La2NiI2 [P-6m2] by DFT (r2SCAN) => largest atomic moment 0.14 μB, magnetisation 0.06 T, size of the spin polarisation at Fermi level 42 %, lead of parallel spins over the best other order 45 meV per magnetic atom
Sc2TcCo [Fm-3m] by DFT (r2SCAN) => largest atomic moment 1.36 μB, magnetisation 0.00 T, size of the spin polarisation at Fermi level 0.0 %, lead of parallel spins over the best other order -175 meV per magnetic atom
Co2AsS3 [P21] by DFT (PBEsol) (remark: the magnetic order is undecided) => largest atomic moment 0.21 μB, magnetisation 0.05 T, size of the spin polarisation at Fermi level 7 %, lead of parallel spins over the best other order 1 meV per magnetic atom
RbCrSe [P4/nmm] by r2SCAN+rVV10 => largest atomic moment 3.84 μB, magnetisation 0.00 T, lead of parallel spins over the best other order -374 meV per magnetic atom
TiTaZn [I4mm] by DFT (r2SCAN) (remark: the magnetic order is undecided) => largest atomic moment 0.19 μB, magnetisation 0.00 T, size of the spin polarisation at Fermi level 0.0 %, lead of parallel spins over the best other order -1 meV per magnetic atom
MgMn2F6 [R3] by PBE+U => largest atomic moment 4.28 μB, magnetisation 0.00 T, lead of parallel spins over the best other order -12 meV per magnetic atom
Mn3CuAu [I4mm] by DFT (r2SCAN) => largest atomic moment 3.97 μB, magnetisation 0.00 T, size of the spin polarisation at Fermi level 0.0 %, lead of parallel spins over the best other order -253 meV per magnetic atom
K6CoSe4 [P63mc] by r2SCAN+rVV10 => largest atomic moment 2.42 μB, magnetisation 0.00 T, lead of parallel spins over the best other order -2 meV per magnetic atom
ThPaPt2 [P21/c] by DFT (r2SCAN) (remark: the magnetic order is undecided) => largest atomic moment 0.36 μB, magnetisation 0.00 T, size of the spin polarisation at Fermi level 0.0 %, lead of parallel spins over the best other order -1 meV per magnetic atom
Li2FeInO4 [Amm2] by DFT (r2SCAN) => largest atomic moment 3.65 μB, magnetisation 0.00 T, lead of parallel spins over the best other order -168 meV per magnetic atom
ScMnNi2 [Fm-3m] by DFT (r2SCAN) => largest atomic moment 3.91 μB, magnetisation 1.05 T, size of the spin polarisation at Fermi level 38 %, lead of parallel spins over the best other order 13 meV per magnetic atom
NiAs-type TiSe [P63/mmc] by r2SCAN+rVV10 => largest atomic moment 0.94 μB, magnetisation 0.00 T, size of the spin polarisation at Fermi level 0.0 %, lead of parallel spins over the best other order -38 meV per magnetic atom
Mn3GaB [Pm-3m] by DFT (r2SCAN) => largest atomic moment 3.03 μB, magnetisation 1.72 T, size of the spin polarisation at Fermi level 16 %, lead of parallel spins over the best other order 54 meV per magnetic atom
CrSI [P42/mmc] by r2SCAN+rVV10 => largest atomic moment 2.84 μB, magnetisation 0.48 T, lead of parallel spins over the best other order 6 meV per magnetic atom
La2Ru2I [P63/mmc] by r2SCAN+rVV10 (remark: the magnetic order is undecided) => largest atomic moment 0.66 μB, magnetisation 0.10 T, size of the spin polarisation at Fermi level 4 %, lead of parallel spins over the best other order 0.0 meV per magnetic atom
YbY2Th2 [R-3m] by DFT (r2SCAN) => largest atomic moment 0.19 μB, magnetisation 0.05 T, size of the spin polarisation at Fermi level 10 %, lead of parallel spins over the best other order 16 meV per magnetic atom
TaCo [Pmma] by DFT (PBE) => largest atomic moment 0.57 μB, magnetisation 0.00 T, size of the spin polarisation at Fermi level 0.0 %, lead of parallel spins over the best other order -5 meV per magnetic atom
LiYbCu2P2 [P-3m1] by DFT (r2SCAN) => largest atomic moment 0.39 μB, magnetisation 0.00 T, size of the spin polarisation at Fermi level 0.0 %, lead of parallel spins over the best other order -8 meV per magnetic atom
Mn2IrPt [P4/mmm] by DFT (PBE) => largest atomic moment 3.27 μB, magnetisation 0.00 T, size of the spin polarisation at Fermi level 0.0 %, lead of parallel spins over the best other order -349 meV per magnetic atom
BaFeO2F [P4/mmm] by DFT (r2SCAN) => largest atomic moment 3.78 μB, magnetisation 0.00 T, lead of parallel spins over the best other order -184 meV per magnetic atom; vs experiment: BaFeO2F (6H hexagonal perovskite, P63/mmc): ordered moment = 3.65 μB (for Fe, 300 K, neutron powder diffraction)
MnCrN2 [P4/mmm] by DFT (r2SCAN) => largest atomic moment 3.33 μB, magnetisation 0.00 T, size of the spin polarisation at Fermi level 0.0 %, lead of parallel spins over the best other order -133 meV per magnetic atom
SrBi7Te2 [R-3m] by DFT (r2SCAN) => largest atomic moment 0.08 μB, magnetisation 0.01 T, size of the spin polarisation at Fermi level 33 %, lead of parallel spins over the best other order 0.0 meV per magnetic atom
SrCo2Ge2O7 [Cmcm] by DFT (r2SCAN) => largest atomic moment 2.42 μB, magnetisation 0.00 T, lead of parallel spins over the best other order -24 meV per magnetic atom
TiTcAl6 [P4/mmm] by DFT (r2SCAN) (remark: the magnetic order is undecided) => largest atomic moment 0.90 μB, magnetisation 0.00 T, size of the spin polarisation at Fermi level 0.0 %, lead of parallel spins over the best other order -1 meV per magnetic atom